rock salt CaSe / GW (G0W0 from PBE) / calculated minimum vertical band gap 4.652 eV; vs measured: smallest direct gap = 4.9 eV
wurtzite ZnS, under biaxial strain of +2% in the (0001) plane / revPBE+D3(BJ) / V/N 20 Å³/atom; vs measured: unstrained ZnS (P63mc): volume = 19.81 Å³/atom (diffraction)
Ti$_2$VB$_6$ (R$\bar{3}$m) / LDA / E$_{form}$ -1.0 eV/atom
TiRhAl2 (P4/mmm) / MACE-MPA-0 (machine-learned potential) / incompressibility 156 GPa
rock-salt TiC (Fm-3m) / r2SCAN / V/N 10 Å³/atom; vs measured: volume = 10.13 Å³/atom (diffraction)
Nb$_2$AlC MAX phase (P6$_3$/mmc), (10$\bar{1}$0)-plane biaxial strain: -4.5%, cell clamped out of plane / PBEsol / calculated band gap 0.0 eV; vs measured: unstrained Nb2AlC (MAX phase, P63/mmc): band gap = 0 eV (a metal, no gap)
ScInAlN$_3$ (P3m1) / MACE-MPA-0 (machine-learned potential) (remark: without LO-TO splitting) / ω$_{max}$(Γ) 615 cm⁻¹
L11 PtCu (R-3m), +3% uniaxial strain along [0001] / PBE (remark: doubtful) / electronic density of states near the Fermi level (within about 0.2 eV) 0.427 states/eV per atom / uniaxial stress (+ tensile, − compressive) 6.858 GPa
ScGaAl$_2$N$_4$ (P4mm), +2% strain along the [001] axis, no transverse cell relaxation / PBE / calculated band gap 0.8 eV
Al3BAs4 (P-43m) / PBEsol / isotropic average of the lattice thermal conductivity tensor at 300 K 61.71 W m⁻¹ K⁻¹ / average κ$_L$ at 300 K (isotopically pure) 61.88 W m⁻¹ K⁻¹
NiAg2Al (F-43m) / r2SCAN / V/N 15 Å³/atom
TiWCuNi (F$\bar{4}$3m) / PBEsol / E$_{form}$ 0.1 eV/atom